CoGe₃SnZr₂ in Cmcm, #63 by PBE -> E_form -0.42 eV/atom
ordered W₀.₅Mo₀.₅Rh₃ in P6̄m2, #187 by AM05 (remark: doubtful: it includes the strain energy of another functional's geometry) -> E_form -0.27 eV/atom
MoSSe in P6̄m2, #187 by PBE+D3(BJ) -> E_form -0.83 eV/atom
TaSiC2 in P3m1 by WC (remark: doubtful: it includes the strain energy of another functional's geometry) -> E_form -0.05 eV/atom
BiMn2InO6 in R3 by PBE -> E_form -1.49 eV/atom
ordered Zr₀.₅Ti₀.₅Ge in P2/m, #10 by LAK -> E_form -0.44 eV/atom
CHf₂N₂Ti in P3̄m1, #164 by r2SCAN -> E_form -1.72 eV/atom
rock-salt GaN in Fm-3m by WC (remark: doubtful: it includes the strain energy of another functional's geometry) -> E_form -0.14 eV/atom [expt.: GaN (P63mc): formation enthalpy = -160 kJ/mol (298 K, thermochemical tables)]
F₁₈Li₆Ti₂V in P3̄, #147 by PBE+U -> E_form -3.40 eV/atom
Cl₆LiLuRb₂ in R3̄m, #166 by r2SCAN -> E_form -2.39 eV/atom
cubic BaMoO₃ by PBE -> E_form -2.38 eV/atom [expt.: formation enthalpy = -1228 kJ/mol (cubic perovskite, powder, 298.15 K, oxygen bomb calorimetry)]
ordered In₀.₅Ga₁.₅O₃ in R3, #146 by SevenNet-0 (machine-learned potential) -> E_form -1.76 eV/atom
GeS₄Se₄SiSn₂ in C2, #5 by PBEsol -> E_form -0.36 eV/atom
Ge₂PbSeTe₂ in P3m1, #156 by LDA -> E_form -0.22 eV/atom
Mg₂O₃Zn in Immm, #71 by PBEsol (remark: doubtful: it includes the strain energy of another functional's geometry) -> E_form -2.43 eV/atom
AgBiOTe in P4/nmm, #129 by PBE+D4 -> E_form -0.63 eV/atom